With DFT-HSE06, we obtain for hexagonal NbCoGe in P63mc a cell volume per atom of 14 Å^3/atom.

Calculations on hexagonal LaAuSb in P63mc with DFT-HSE06 yield a cell volume per atom of 27 Å^3/atom. Measurements on LaAuSb (P63/mmc) find a volume of 26.13 Å³/atom (295 K, diffraction).

With r2SCAN+rVV10, we obtain for tetragonal Pb4CdS3Se2 in I4mm a formation energy per atom of -0.7 eV/atom.

Calculations on GeSiC in Imm2 (-3% uniaxial strain along [100]) with vdW-DF3-opt2 yield a cell volume per atom of 14 Å^3/atom.

With WC, we obtain for GaAl2N3 in Imm2 (at 5 GPa) a theoretical energy band gap of 3.2 eV. Measurements on GaAl2N3 (alloy, P63mc) find a band gap of 4.87 eV (film, optical transmittance and reflectance).

Calculations on tetragonal MnZnSn in P4/nmm with DFT-HSE06 (remark: not the ground state) yield a theoretical energy band gap of 0.0 eV.

Calculations on monoclinic ordered Zn0.5Cd0.5Te in Cm with DFT-r2SCAN yield a cell volume per atom of 32 Å^3/atom.

Calculations on Li2Ga2STe3 in C2 with MACE-MPA-0 (machine-learned potential) yield a cell volume per atom of 28 Å^3/atom.